DFT results

Crystal, Symmetry, Case, measured, Functional, Result
trigonal CaIn5N2, P-3m1, -, -, r2SCAN+rVV10, density 6.70 g/cm³; energy above competing phases 25 meV/atom; cohesive energy 3.50 eV/atom; states at Fermi level 0.14 per eV per atom
zircon-type ScVO4, -, -, -, the Bethe-Salpeter equation (on r2SCAN's bands), binding energy of the lowest singlet exciton by the Bethe-Salpeter equation 0.734 eV; height of the lowest singlet exciton above the lowest triplet 359.8 meV
orthorhombic Zr3SiN, Cmcm, -, -, r²SCAN, net magnetic moment 0.00 μB per atom
rhombohedral Li8BaAl, R-3m, -, -, r²SCAN, largest atomic moment 0.19 μB; magnetisation 0.00 T; size of the spin polarisation at Fermi level 0.0 %; lead of parallel spins over the best other order -28.6 meV per magnetic atom
ThSbN, I4/mmm, -, -, r²SCAN, density 8.62 g/cm³; energy above competing phases 0 meV/atom; cohesive energy 5.89 eV/atom; states at Fermi level 0.18 per eV per atom
cubic RuP3, Im-3, -, -, "PBEsol, at 300 K with vibrations", volume at 300 K with vibrations by PBEsol 15.99 Å³ per atom
Nb5B8Cl2, Immm, -, -, r2SCAN+rVV10, volume 11.8 Å³ per atom
orthorhombic GeCl2, Pnnm, -, -, rev-vdW-DF2, calculated band gap 2.06 eV
trigonal In2Ga4O9, P-3c1, -, -, r²SCAN, formation energy -1.96 eV per atom
rhombohedral LiTe3, R-3m, -, "LiTe3 (trigonal, P-3c1): density = 5.53 g/cm³ (X-ray density)", optB86b-vdW, density 5.85 g/cm³; energy above competing phases 188 meV/atom; states at Fermi level 0.83 per eV per atom
cubic YCoH3, Pm-3m, -, -, r²SCAN, net magnetic moment 0.00 μB per atom
triclinic K4Li3Be3(BF4)F12, P1, -, -, PBEsol, net magnetic moment 0.00 μB per atom
monoclinic LiTeF5, C2, "gap: HSE06, wavelength: 532, thickness: 500", -, r2SCAN with independent particles and HSE06's gap, electronic permittivity by independent particles 2.49
cubic CsPbF3, -, -, -, the Wannier-Mott model (on r2SCAN's masses and permittivity), binding energy of the exciton by the Wannier-Mott model 0.342 eV; radius of the exciton by the Wannier-Mott model 7.5 Å
tetragonal Mg2SiO4, I-42d, -, -, HSE06, net magnetic moment 0.00 μB per atom
rhombohedral Ba2BiNbO6, R-3, -, "Ba2BiNbO6 (double perovskite, R-3): smallest direct gap = 3.24 eV (film, UV-vis transmission and reflection)", HSE06, calculated least direct gap 3.19 eV; density 7.14 g/cm³; energy above competing phases 38 meV/atom